Simulation summary

crystal, symmetry, case, experiment, functional, remark, result
SrAs2Se4, P1, -, -, DD-RSH-CAM, -, theoretical band gap 1.85 eV
BaMg3La2, P4/mmm, -1.5% axial strain in the [110] direction, -, OFR2, -, "density of states within about 0.2 eV of the Fermi level 0.951 states/eV per atom; energy relative to the unstrained cell 1.300 meV/atom; uniaxial stress, positive in tension -0.676 GPa"
PbZrO3, Cm, -, "PbZrO3 (Pbam): volume = 14.25 Å³/atom (300 K, diffraction)", r²SCAN, -, volume 14.6 Å³/atom
LiGaSeS, I2_12_12_1, -, -, GGA-PBEsol, -, energy of formation -0.97 eV/atom
Ga2Al4P3As3, P3m1, -, -, GGA-PBEsol, -, transverse speed of sound in a polycrystal 3.428 km/s; elastic Debye temperature 408.2 K
Ac2YTl3Te6, C2/m, -, -, HSE06, -, theoretical band gap 1.62 eV
FeCo2PdN, P4/mmm, shear strain of +3.38% between the [110] and [001] directions, -, OFR2, -, density of states within about 0.2 eV of the Fermi level 0.659 states/eV per atom; spin polarisation near the Fermi level -59.87 %; largest spin moment on one atom 2.781 μB; energy relative to the unstrained cell 3.147 meV/atom; shear stress 2.679 GPa
beta-ZrMo2O8, -, -0.8% axial strain in the [010] direction, -, B1WC, -, theoretical smallest direct gap 4.371 eV
Cs2P2SO5, Imm2, (001) plane strained biaxially by +2%, -, r²SCAN, -, volume 24.4 Å³/atom
Na2TaBiO6, R3, at 4 GPa, -, GLLB-SC, -, theoretical band gap 3.36 eV
SnSi7, Cmm2, -, -, PBEsol on HSE06 bands + spin-orbit coupling, -, hole mobility at 300 K (mean over directions) 1073 cm²/(V s)
Rb2PI5, I4mm, -, -, GGA-PBEsol, -, hole mass (harmonic mean over directions) 1.253 m_e
RbKCd2Cl4Br2, I4/mmm, -, -, LDA, -, volume 28.3 Å³/atom
Ga3P2As, Imm2, -, -, PET-MAD-S 1.6 (machine-learned potential), -, energy of formation -0.49 eV/atom
rhombohedral BaTiO3, -, (10-10) plane strained biaxially by +2%, unstrained BaTiO3 (R3m): volume = 12.84 Å³/atom (diffraction), PET-OMat-S (machine-learned potential), -, volume 13.9 Å³/atom
BaZrN2, P4/nmm, -, -, PET-MAD-S 1.6 (machine-learned potential), without LO-TO splitting, top optical phonon 688 cm-1
Na2LiO3, Cm, -, -, HSE06, -, theoretical band gap 3.61 eV
Ba3Lu4O9, R3, -, -, r²SCAN, -, lowest optical phonon at the zone centre (negative if imaginary) 33.72 cm⁻¹; mean electronic relative permittivity 4.011; long-wavelength refractive index (mean over directions) 2.003; birefringence (extraordinary less ordinary index) 0.035
W2RhCu, I4/mmm, -, -, GGA-PBEsol, -, theoretical band gap 0.00 eV
3R-MoSe2, R3m, +1% uniaxial strain along [1-100], "MoSe2 (monolayer, P63/mmc): highest zone-centre phonon = 355.1 cm⁻¹ (monolayer, 4 K, near-resonant Raman)", PET-MAD-S 1.6+D3(BJ) (machine-learned potential), without LO-TO splitting, top optical phonon 353 cm-1
Na3LaO3, Pm-3m, -, -, GGA-PBEsol, -, theoretical smallest direct gap 0.928 eV
Mg4CuAg3Al4, P2/m, -, -, EAM (force field), -, volume 18.3 Å³/atom
In2Ga2PSb3, Cm, under 6 GPa pressure, -, SevenNet-l3i5 (machine-learned potential), -, volume 27.2 Å³/atom
Ga2SeS2, Imm2, -, -, GGA-PBEsol, -, volume 22.2 Å³/atom
Cs5AuO2S, P4/mmm, -, -, GGA-PBEsol, -, bulk modulus 23 GPa
IrCuAl2, P63mc, -, -, HSE12s, -, volume 14.6 Å³/atom
InPCl6, P312, -, -, PET-MAD-S 1.6+D3(BJ) (machine-learned potential), -, energy of formation -1.00 eV/atom
Nb4CN3, Pmm2, -, -, GGA-PBEsol, -, phonon-limited resistivity at 300 K 20.4 μΩ cm
Li2Be2PAs, P4mm, -, -, GGA-PBEsol, without LO-TO splitting, top optical phonon 594 cm-1
CuInS2, P3m1, -, CuInS2 (I-42d): volume = 21.20 Å³/atom (diffraction), HSEsol, -, volume 18.8 Å³/atom
CaMgLa2, Pmm2, -, -, GGA-PBEsol, -, "density of states within about 0.2 eV of the Fermi level 1.219 states/eV per atom; mean Fermi velocity 2.916 10⁵ m/s; shear modulus (Hill average) 12.77 GPa; Young's modulus (Hill average) 32.84 GPa; Drude plasma energy (mean over directions) 3.633 eV; resistivity times mean free path, ρλ (mean over directions) 14.90 10⁻¹⁶ Ω m²"
LiTaIrGa, F-43m, -, -, GGA-PBEsol, without LO-TO splitting, top optical phonon 434 cm-1